DFT results

Compound, Space group, Method, V/N [A^3/atom], expt.
Li5BiO5, C2/m, PBEsol, 11, Li5BiO5 (Cm): volume = 10.52 Å³/atom (diffraction)